DFT results

Compound & Space group & System & measured & Theory & Remark & Result \\
\hline
Mg$_{3}$Zn$_{3}$S$_{2}$Se$_{4}$ & #31 & superlattice with a 2 + 2 repeat & - & TPSS & - & calculated band gap 2.27 eV \\
Ti$_{2}$GaC MAX phase & #194 & - & - & GGA-PBEsol & - & density of states within about 0.4 eV of the Fermi level 0.378 states/eV per atom \\
PtPdSiGe & #26 & superlattice with a 1 + 1 repeat & - & PET-OMAD-S (machine-learned potential) & - & bulk modulus 158 GPa \\
CuPt-ordered In$_{2}$AsSb & - & - & - & revTPSS & doubtful: it includes the strain energy of another functional's geometry & energy of formation -0.08 eV/atom \\
cadmium bromide & - & ultrathin sheet & - & rev-vdW-DF2 & - & electron affinity 4.20 eV \\
In$_{2}$Al$_{2}$PNSb$_{2}$ & #156 & superlattice with a 1 + 1 repeat & - & GGA-PBE & - & density of states within about 0.4 eV of the Fermi level 0.149 states/eV per atom \\
CdNiS2 & P3m1 & - & - & SevenNet-0 (machine-learned potential) & - & energy of formation -0.35 eV/atom \\
SrEuTl$_{4}$ & #187 & superlattice with a 1 + 1 repeat & - & LDA & - & net moment 1.17 μB/atom \\
HfZrSiGeO8 & I-4 & 1 + 1 superlattice & - & GGA-PBEsol & - & mean electron mass 1.58 m_e \\
Fe6NiPt & P4/mmm & 1 + 1 superlattice & - & rSCAN & - & density of states within about 0.4 eV of the Fermi level 0.679 states/eV per atom; spin polarisation near the Fermi level -64.63 %; largest spin moment on one atom 2.969 μB \\
LiTi2O3 & P-3m1 & - & - & SevenNet-l3i5 (machine-learned potential) & - & volume 9.5 Å³/atom \\
tin disulfide & - & ultrathin sheet, bilayer, one layer rotated by 180°, S directly above S & - & PBE+D3(BJ) & - & lattice constant a 3.654 Å; mean distance to the nearest neighbour 2.579 Å; height between the outermost atoms 9.579 Å; spacing of the two layers' centres 6.611 Å \\
molybdenum diselenide & - & ultrathin sheet, bilayer, parallel stacking, Se over Se & - & PET-OMat-S+D3(BJ) (machine-learned potential) & - & binding energy of the two layers 0.370 J/m² \\
Zr6AlSn & Pm-3 & - & - & r²SCAN & - & energy of formation -0.33 eV/atom \\
V2TaTiC4 & P2/c & 2 + 2 superlattice & - & GGA-PBE & - & mean distance from Ta to its 6 nearest neighbours 2.186 Å; mean distance from Ti to its 6 nearest neighbours 2.165 Å \\
Ta4NbVN6 & P-6 & 1 + 1 superlattice & - & SevenNet-0 (machine-learned potential) & - & bulk modulus 287 GPa \\
Al2Ga2N2PAs & P1 & 2 + 2 superlattice & - & revPBE+D3(BJ) & - & density of states within about 0.4 eV of the Fermi level 0.107 states/eV per atom \\
HfMoN2 & P-6m2 & - & - & GGA-PBEsol & - & energy of formation -1.05 eV/atom \\
FePt$_{2}$Ni & #47 & - & - & GGA-PBEsol & - & net moment 1.02 μB/atom \\
antiperovskite Mn$_{3}$GaC & - & - & volume = 11.83 Å³/atom (diffraction) & LDA & - & volume 10.4 Å³/atom \\
Li$_{2}$CuHgSb$_{2}$ & #156 & superlattice with a 4 + 4 repeat & - & GGA-PBEsol & - & volume 20.4 Å³/atom \\
MnBi2Te4 & - & sheet & - & PBE+rVV10L+U & - & electron affinity 3.97 eV \\
BiSbTe3 & - & sheet & - & HSEsol & - & calculated smallest direct gap 1.349 eV \\
PtAg$_{4}$ & #166 & - & - & PET-OMat-S (machine-learned potential) & - & elastic constant C44 22.75 GPa; highest zone-centre vibration of the computed cell 162.4 cm⁻¹; Poisson's ratio (Hill average) 0.363; longitudinal speed of sound in a polycrystal 3.595 km/s; transverse speed of sound in a polycrystal 1.668 km/s; elastic Debye temperature 217.0 K \\